First-principles data

[HSE06@PBE] orthorhombic MgHg2S3 (space group Pmn21, #31): calculated smallest direct gap = 1.205 eV
[HSE06@PBE] monoclinic zirconia, (010) plane strained biaxially by -0.5%: calculated smallest direct gap = 5.586 eV [experiment: unstrained ZrO2 (monoclinic, P21/c): smallest direct gap 5.3 eV (electron energy loss spectroscopy)]